[HSE06@PBE] rhombohedral YKS2 (R-3m): calculated energy gap = 3.41 eV [experiment: YKS2 (R-3m): optical gap 4.01 eV (at room temperature, from photoluminescence excitation spectra, on an Eu-doped single crystal)]
[DFT (PBE)] WMo2Si6 (Immm), (010) surface, 7.8 Å film: calculated energy gap = 0.00 eV
[PBE+D3] orthorhombic MgSiN2 (Pna21), (100) surface, 13.2 Å film: calculated energy gap = 2.30 eV [experiment: bulk MgSiN2 (Pna21): band gap 5.6 eV (X-ray emission and absorption)]
[DFT (LDA)] trigonal ordered CdSe0.5Te0.5(11-20) (P3m1), 11.1-Å-thick slab: calculated energy gap = 1.33 eV
[hybrid DFT (HSE06)] monoclinic SnGeSi (Cm) (remark: doubtful: the step to a band edge, which was taken from another method's bands, may not hold here): calculated energy gap = 0.61 eV
[DFT (PBE)] rhombohedral Al2CTe (R3m) (remark: doubtful: so small a gap may close between the k-points): calculated energy gap = 0.07 eV
[DFT (LDA)] tetragonal ordered Sc0.75Ga0.25N(100) (I4/mmm), 6.7-Å-thick slab: calculated energy gap = 0.96 eV
[PBE0@PBE] β-GaAlO3 (C2/m), (100) surface, 17.7 Å film: calculated energy gap = 5.51 eV [experiment: GaAlO3 (alloy, R-3c): band gap 6.45 eV (film, XPS energy-loss onset)]
[DFT (PBEsol)] SnSiGe2 (Pmm2): calculated energy gap = 0.00 eV
[PBE0@PBE] monoclinic ordered Ba1.75Sr0.25ZnS3 (Pm): calculated energy gap = 3.83 eV
[PBE+D3] monoclinic ordered Ba1.5Sr0.5OI2 (Cm): calculated energy gap = 3.22 eV
[DFT (PBE)] monoclinic AlGa4InN6(010) (Cm), 4.9-Å-thick slab: calculated energy gap = 1.18 eV
[DFT (PBE)] AlGaN2 (P3m1): calculated energy gap = 2.90 eV
[TPSS] trigonal HgGeNAs(11-20) (P3m1), 7.7-Å-thick slab: calculated energy gap = 1.00 eV
[PBE+D3(BJ)] orthorhombic Pb4Ag (Ccce): calculated energy gap = 0.00 eV
[DFT (PBEsol)] hexagonal boron monophosphide (P63/mmc), atomically thin sheet, 2 layers thick: calculated energy gap = 0.36 eV [experiment: bulk BP (zinc blende, F-43m): band gap 2.0 eV]
[DFT (PBE)] SnTiO4, (010) slab, film thickness ca. 10 Å, Miller indices {110} in the underlying tetragonal lattice, S substitution at the outermost O positions: calculated energy gap = 0.00 eV
[DFT (PBEsol)] TiNiGeV (Pmn21), (100) surface, 4.2 Å film: calculated energy gap = 0.00 eV
[DFT (PBE)] orthorhombic WTa2(100) (Fmmm), 4.8-Å-thick slab: calculated energy gap = 0.00 eV
[DFT (PBE)] tetragonal Hf4N3 (I4/mmm): calculated energy gap = 0.00 eV
[DFT (LDA)] alpha-ZrSi (Pnma), (010) surface, 3.8 Å film: calculated energy gap = 0.00 eV [experiment: bulk ZrSi (B27, Pnma): band gap 0 eV (metallic, no gap)]
[PBE+D3(BJ)] AgCuAl2 (Cm), (010) surface, 4.4 Å film: calculated energy gap = 0.00 eV
[HSE06@PBE] monoclinic ordered In0.5Ga0.5Se (C2/m), atomically thin sheet, 3 layers thick: calculated energy gap = 1.57 eV
[HSEsol] monoclinic BiSb3Te6 (Pm): calculated energy gap = 0.19 eV [experiment: BiSb3Te6 (alloy, R-3m): band gap 0.17 eV (FTIR absorption edge)]
[HSE06@PBE] orthorhombic CsPbBr3 (Pnma), (010) surface, 4.7 Å film: calculated energy gap = 4.65 eV
[HSE06@PBE] zinc-blende CdS (F-43m), (110) surface, 18.6 Å film: calculated energy gap = 2.25 eV [experiment: bulk CdS (sphalerite, F-43m): band gap 2.42 eV (298 K)]
[DFT (PBEsol)] rhombohedral tetraaluminium tricarbide(10-11), 14.4-Å-thick slab: calculated energy gap = 1.28 eV [experiment: bulk Al4C3 (R-3m): band gap 2.3 eV (single crystal, optical absorption)]
[vdW-DF-C09] trigonal AlGaInAs3 (P3m1): calculated energy gap = 0.00 eV
[DFT (r2SCAN)] Ge5C7 (Cm): calculated energy gap = 0.00 eV
[hybrid DFT (HSE06)] monoclinic ordered ZrSe1.5S0.5 (Cm) (remark: doubtful: the step to a band edge, which was taken from another method's bands, may not hold here): calculated energy gap = 0.80 eV
[PBE0@PBE] trigonal yttrium(III) fluoride (P-3m1): calculated energy gap = 10.74 eV
[HSE03] defect chalcopyrite cadmium selenogallate: calculated energy gap = 2.07 eV [experiment: band gap 2.43 eV (defect chalcopyrite, 298 K)]